First-principles data

With r2SCAN, we obtain for Ca3Ni6RuB2 (R-3m) a 3d-projected local density of states at the Fermi level per eV per calcium atom of 0.28, a 3d-projected local density of states at the Fermi level per eV per nickel atom of 0.63, a 4d-projected local density of states at the Fermi level per eV per ruthenium atom of 2.20 and a 2p-projected local density of states at the Fermi level per eV per boron atom of 0.30. With r2SCAN, we obtain for Nb2AuN (Cmcm, no. 63) an abs. cross section per particle volume (small sphere in water, 400–700 nm) of 12 μm²/μm³ and an abs. cross section per particle volume (small sphere in water, 700–1350 nm) of 4.2 μm²/μm³. Calculations on YPdGe3 (P2/m, no. 10) with r2SCAN yield a worst-axis resistivity scaling figure of merit ρ0 × λ of 58.1 ×10⁻¹⁶ Ω m². Calculations on Mg(VO)2(PO4)2·4H2O (I4/m, no. 87) with HSE06 yield a largest sphere-integrated V moment magnitude of 0.71 μB. Calculations on K3EuSi2O7 (P6_3/mmc, no. 194) with r2SCAN yield a net magnetization of 0.33 T. Calculations on Zr6AlSn (P4/mmm, no. 123) with r2SCAN yield a tin 5p occupation number per atom of 3.1 and a barycentre of the filled part of the Sn 5p band referenced to the Fermi energy of -3.02 eV. With r2SCAN+U shifted to the HSE06 gap, we obtain for Mn3Fe2Nb(PO4)6 (P1, no. 1) a RI at 589 nm (close to the ab-plane normal) of 1.81, a refractive index for 589 nm light polarised at an angle of 6° to the b-axis of 1.96 and an a-axis refractive index at 589 nm of 2.02. With r2SCAN, we obtain for Sc5P4O (I4, no. 79) a density of states at the Fermi energy of 0.20 per eV per atom. With HSE06, we obtain for Sr5Co2F16 (Ccce, no. 68) a theoretical VBM–CBM gap of 4.17 eV. With r2SCAN+rVV10, we obtain for CsNa2PuCl6 (R3, no. 146) an E_f of -2.31 eV atom⁻¹. Calculations on Ba2Ir2Sn2N (C2/m, no. 12) with r2SCAN yield a stiffness coefficient c11 of 65.1 GPa, a stiffness coefficient c12 of 38.2 GPa, a stiffness coefficient c13 of 39.5 GPa, a stiffness coefficient c22 of 107 GPa, a stiffness coefficient c23 of 54.9 GPa and a stiffness coefficient c33 of 96.2 GPa. With r2SCAN+rVV10, we obtain for K9Fe2S7 (P213) a bandgap pressure coefficient αP of 4.2 meV/GPa, a theoretical bandgap volume deformation potential αV of -0.11 eV, a theoretical change in the smallest direct energy gap per unit volumetric strain of -0.12 eV, a slope of ln(magnetic moment) vs. ln(volume) of 0.05 and a modulus of hydrostatic compression of 25.6 GPa. With r2SCAN, we obtain for Rb2RhF5 (P4/mmm) a conduction-band density-of-states effective mass of 3.2 m₀, a Nc at room temperature of 1.5e+20 cm⁻³, an energy separation to the next conduction band of 1.93 eV, a mh of 14 m₀, a valence band DOS mass of 21 m₀ and a 300 K effective density of valence-band states NV of 2.3e+21 cm⁻³. With HSE06, we obtain for Zn2NpO2(PO4)2 (C2/m, no. 12) a theoretical minimum direct band gap of 3.44 eV. With r2SCAN, we obtain for ZnIn2Ga2 (P4/mbm, no. 127) a worst-axis resistivity scaling figure of merit ρ0 × λ of 10.1 ×10⁻¹⁶ Ω m². Calculations on GdRhZn (Pnma, no. 62) with r2SCAN yield a highest spin moment in any atom-centred sphere of 7.06 μB and a stabilization energy of the best altermagnetic state over the best competing magnetic state of -6.0 meV per magnetic atom. Calculations on Mg5I2O12 (P1) with r2SCAN yield a ⟨q_Bader⟩(Mg) of 1.77 e, a ⟨q_Bader⟩(I) of 3.70 e and a ⟨q_Bader⟩(O) of -1.35 e. With r2SCAN, we obtain for La3Ag4Al4 (Immm) an interband imaginary permittivity ε″ at 3 eV of 6.7 and an interband imaginary permittivity ε″ at 5 eV of 8.0. With HSE06, we obtain for Na2NpHfS4 (P2/m, no. 10) a theoretical VBM–CBM gap of 0.00 eV. With r2SCAN+rVV10, we obtain for KSbSiS4 (P2_1/c, no. 14) a closest Si–S contact distance of 2.08 Å, a closest Sb–S contact distance of 2.53 Å and a closest K–S contact distance of 3.19 Å. Calculations on AgAuH2F8 (C2/m, no. 12) with r2SCAN+rVV10 yield an effective hole mass along a direction tilted 8° from the c axis of 10 m₀, a hole effective mass mh* at 8° from the (100) normal of 23 m₀ and an effective mass of holes in the b direction of 23 m₀. With HSE06, we obtain for Ca2VO3(AsO4) (Cm, no. 8) a theoretical VBM–CBM gap of 5.28 eV. With HSE06, we obtain for BaCeCuS3 (Cmcm, no. 63) a theoretical VBM–CBM gap of 2.23 eV. Experimentally, BaCeCuS3 (orthorhombic Eu2CuS3 type, Pnma) has a band gap of 1.8 eV (powder, 300 K, UV-vis absorption). Calculations on C24H23BrO3 (P1) with r2SCAN+rVV10 yield a mean C Bader volume of 9.8 Å^3, a mean H Bader volume of 6.7 Å^3, a mean O Bader volume of 15.0 Å^3 and a mean Br Bader volume of 38.1 Å^3. With r2SCAN+rVV10, we obtain for C13H11ClO3 (P21) a stiffness coefficient c44 of 12.6 GPa, a stiffness coefficient c55 of 9.6 GPa, a stiffness coefficient c66 of 4.8 GPa, a stiffness coefficient c15 of 3.7 GPa, a stiffness coefficient c25 of -2.0 GPa and a stiffness coefficient c35 of 1.8 GPa. With r2SCAN, we obtain for Hf3PdPt2In2Al (Amm2, no. 38) an unscreened Drude plasma energy of 3.04 eV, a lowest of the three principal unscreened plasma energies of 0.85 eV, a first (lowest) plasmon energy of 14.50 eV, a solar absorptance of an opaque sample of 46 %, a VLT (10 nm film) of 17 % and a width of the energy range where the principal components of Re ε differ in sign of 0.41 eV. Calculations on Au6GaSi (P-1, no. 2) with r2SCAN yield a density of states at the Fermi energy of 0.34 per eV per atom. Calculations on La6Bi3TeSe2 (C2/m, no. 12) with r2SCAN+rVV10 yield a mean atomic volume of 33.1 Å³/atom. Calculations on YMn4Si2 (Cmmm, no. 65) with r2SCAN yield an E_f of -0.43 eV atom⁻¹. Calculations on Y5Cu3 (P4/mmm, no. 123) with r2SCAN yield a 4d-projected local density of states at the Fermi level per eV per yttrium atom of 1.09 and a 3d-projected local density of states at the Fermi level per eV per copper atom of 0.12. Calculations on Hf2CuZn3 (Fmmm, no. 69) with r2SCAN yield a Fermi-level density of states g(EF) in the presence of SOC of 0.67 per eV per atom and a binding energy per atom relative to free atoms (SOC included) of 3.62 eV atom⁻¹. With r2SCAN, we obtain for CrB3 (R-3m) a bandgap pressure coefficient αP of -18.9 meV/GPa, a theoretical bandgap volume deformation potential αV of 3.31 eV, a theoretical change in the smallest direct energy gap per unit volumetric strain of 2.88 eV, a slope of ln(magnetic moment) vs. ln(volume) of 3.70 and a modulus of hydrostatic compression of 175 GPa.